Simulation summary

| Formula | Space group | Case | measured | Theory | Remark | Cell volume per atom [Å³/atom] |
|---|---|---|---|---|---|---|
| B₄P₃As | I4̄2m | uniaxially strained by -1% along [001] | - | PET-OMat-S (machine-learned potential) | - | 12.2 |
| C₄₀H₆₀N₂O₆ | P1̄ | - | volume = 8.25 Å³/atom (120 K, diffraction) | PET-OMAD-S+D3(BJ) (machine-learned potential) | doubtful: the cell isn't fully relaxed | 7.7 |
| ordered Sn₀.₇₅Si₀.₂₅ | Imm2 | - | - | r2SCAN meta-GGA | - | 30.9 |
| LaFePdSb2 | P4/nmm | - | - | SevenNet-0 (machine-learned potential) | - | 22.0 |
| antiperovskite Li₃SeH | - | under biaxial strain of +1% in the (111) plane | - | DFT (PBEsol) | - | 12.3 |
| RuCrMo₂N₄ | P3̄m1 | - | - | BLYP | - | 10.1 |
| Pt₂Hf₂S₃Se₅ | P3m1 | uniaxially strained by +1% along [11̄00] | - | PET-MAD-S 1.6+D3(BJ) (machine-learned potential) | - | 22.2 |
| W2Mo2S2Te5Se | Cm | +3% biaxial strain in the (001) plane | - | CHGNet 0.3.0+D3(BJ) (machine-learned potential) | - | 22.9 |
| LuSeO₃F | P1̄ | under biaxial strain of -1.5% in the (001) plane | - | r2SCAN meta-GGA | - | 15.0 |
| Al₅PtRu₅Nb | I4̄m2 | - | - | DFT (PBEsol) | - | 13.7 |
| VKSe₂ | P6₃/mmc | - | - | SG4 | - | 20.7 |
| GaSF | P3m1 | at 1 GPa | - | r2SCAN+D3(BJ) | - | 18.6 |